{"compound": "SO₂", "space_group": "P2₁, #4", "system": "under 1.5 GPa", "method": "rev-vdW-DF2", "mean atomic volume [Å³ per atom]": 15.7, "expt.": "SO2 (Aea2) at ambient pressure: volume 18.45 Å³/atom (143 K, diffraction)"}
{"compound": "epsilon1-Cu₃Ge", "space_group": "Pmmn, #59", "method": "optB88-vdW", "density of states N(E) averaged over approximately E_F ± 0.2 eV [states/eV per atom]": 0.267}
{"compound": "Nb₄AlGeC₂", "space_group": "P-6m2, #187", "method": "SCAN", "density of states N(E) averaged over approximately E_F ± 0.2 eV [states/eV per atom]": 0.354}
{"compound": "MnFeCo₄Ga₂", "space_group": "R3m, #160", "system": "ε_biax = +3.6% in the (11-20) plane, all other strains zero", "method": "DFT-r2SCAN", "calculated electronic band gap [eV]": 0.00}
{"compound": "ordered In₀.₅Ga₀.₅Cl₃", "space_group": "C2, #5", "method": "r2SCAN+D3(BJ)", "ΔH_f [eV/atom]": -1.38}
{"compound": "ordered Hg₀.₅Cd₀.₅Te₀.₅Se₀.₅", "space_group": "P4/mmm, #123", "method": "PET-OMat-S (machine-learned potential)", "G_VRH [GPa]": 21.43, "Young's modulus (Voigt–Reuss–Hill average) [GPa]": 56.48, "elastic stiffness constant C11 [GPa]": 82.20, "elastic stiffness constant C12 [GPa]": 44.72, "elastic stiffness constant C13 [GPa]": 33.44, "elastic stiffness constant C33 [GPa]": 79.36}
{"compound": "Sc₃TiSn₂N₂", "space_group": "P3m1, #156", "system": "(0001) plane strained biaxially by -1.6%", "method": "DFT (LDA)", "density of states N(E) averaged over approximately E_F ± 0.2 eV [states/eV per atom]": 0.386}
{"compound": "TiV2CrC4", "space_group": "R3m", "system": "+1.5% biaxial strain in the (0001) plane, other dimensions held", "method": "DFT-PBEsol", "density of states N(E) averaged over approximately E_F ± 0.2 eV [states/eV per atom]": 0.551, "elastic strain energy [meV/atom]": 9.135, "mean biaxial stress (tension positive) [GPa]": 10.63}
{"compound": "AgSnBi", "space_group": "Cm, #8", "method": "DFT-PBEsol", "density of states N(E) averaged over approximately E_F ± 0.2 eV [states/eV per atom]": 0.317, "mean Fermi speed [10⁵ m/s]": 5.999}
{"compound": "MgIn2", "space_group": "I4/mmm", "system": "+3% uniaxial strain along [110]", "method": "MACE-MPA-0 (machine-learned potential)", "elastic strain energy [meV/atom]": 1.423, "stress along the uniaxial loading direction (positive for tension) [GPa]": 0.596}
{"compound": "TiIr", "space_group": "Pm-3m, #221", "system": "under 8 GPa", "method": "DFT-r2SCAN", "cell length a [Å]": 3.074, "ρ_calc [g cm⁻³]": 13.72, "average distance from each atom to its closest neighbor [Å]": 2.662, "shortest bond length from Ir to its first coordination sphere [Å]": 2.662, "largest Ir–ligand distance in the first coordination shell [Å]": 2.662, "volume change [%]": -3.146}
{"compound": "SrMnP", "space_group": "P4/nmm, #129", "system": "under 4.5 GPa", "method": "DFT-PBEsol", "net spin moment [μB per atom]": 0.52}
{"compound": "LaY2Al3O9", "space_group": "Cm", "method": "DFT-r2SCAN", "remark": "doubtful", "hole effective mass (harmonic mean over directions) [m_e]": 4.671}
{"compound": "Ti₃SiB", "space_group": "Cmcm, #63", "system": "under 4 GPa", "method": "HSEsol", "density of states N(E) averaged over approximately E_F ± 0.2 eV [states/eV per atom]": 0.455}
{"compound": "SnBi₄S₇", "space_group": "Cm, #8", "system": "uniaxial [100] strain of -3%", "method": "DFT-r2SCAN", "calculated electronic band gap [eV]": 0.53}
{"compound": "C10H6Se2", "space_group": "P-1", "method": "M05-2X", "calculated minimum vertical band gap [eV]": 5.544}
{"compound": "C₁₆H₂₀S₂", "space_group": "P-1, #2", "system": "under 4 GPa", "method": "r2SCAN+D3(BJ)", "lowest Γ-point phonon frequency excluding acoustic modes (imaginary reported as negative) [cm⁻¹]": 69.84}
{"compound": "Rh₇Co", "space_group": "Fm-3m, #225", "method": "DFT-HSE06", "remark": "not the ground state", "mean atomic volume [Å³ per atom]": 13.5}
{"compound": "Ga₄Al₃P₄As₃", "space_group": "Imm2, #44", "method": "optB88-vdW", "calculated electronic band gap [eV]": 1.26}
{"compound": "ZrIrAl", "space_group": "P-62m, #189", "method": "DFT-PBEsol", "lowest Γ-point phonon frequency excluding acoustic modes (imaginary reported as negative) [cm⁻¹]": 102.5}
{"compound": "Ba₂CoO₂Cl₂", "space_group": "I4/mmm, #139", "method": "rev-vdW-DF2", "ΔH_f [eV/atom]": -2.27}
{"compound": "ordered Sc₀.₂₅In₀.₂₅Al₀.₅N", "space_group": "P4/mmm, #123", "system": "constrained to the ScInGa₂N₄ lattice", "method": "DFT-r2SCAN", "average distance from each atom to its closest neighbor [Å]": 2.213, "Al-site bond length averaged over the 6 nearest neighbours [Å]": 2.220}
{"compound": "InAl₅N₅Sb", "space_group": "Cm, #8", "method": "MACE-MPA-0 (machine-learned potential)", "remark": "without LO-TO splitting", "ω_max(Γ) [cm⁻¹]": 798}
{"compound": "TiO2(B)", "space_group": "C2/m", "method": "DFT-PBEsol", "calculated electronic band gap [eV]": 2.77, "expt.": "band gap 3.0 eV (TiO2 (B), n-type)"}
{"compound": "MnGeS₄", "space_group": "C2/m, #12", "method": "DFT-r2SCAN", "remark": "doubtful: it includes the strain energy of another functional's geometry", "ΔH_f [eV/atom]": -0.54}
{"compound": "LuSeO₃F", "space_group": "P-1, #2", "method": "DFT-PBEsol", "electron band mass [m_e]": 1.64}
{"compound": "Sn₃AsO₄F₃", "space_group": "R3, #146", "method": "HSEsol", "calculated electronic band gap [eV]": 4.21}
{"compound": "Mo₄CrMn₃", "space_group": "P4/mmm, #123", "method": "DFT-PBEsol", "cell length a [Å]": 2.963, "c [Å]": 11.83, "ρ_calc [g cm⁻³]": 9.597, "average distance from each atom to its closest neighbor [Å]": 2.560}
{"compound": "Cs₂BaZn₂Se₄", "space_group": "C2/m, #12", "method": "DFT-r2SCAN", "Θ_D (elastic) [K]": 166.7}
{"compound": "SrCaNi8Sn4", "space_group": "I422", "method": "DFT-HSE06", "calculated electronic band gap [eV]": 0.00}
{"compound": "Mg3CuTi4N8", "space_group": "P1", "method": "PET-MAD-S 1.6 (machine-learned potential)", "lowest Γ-point phonon frequency excluding acoustic modes (imaginary reported as negative) [cm⁻¹]": 106.6}
{"compound": "Tl₂LiMnH₆", "space_group": "P-3m1, #164", "system": "under 2 GPa", "method": "HSE12s", "net spin moment [μB per atom]": 0.20}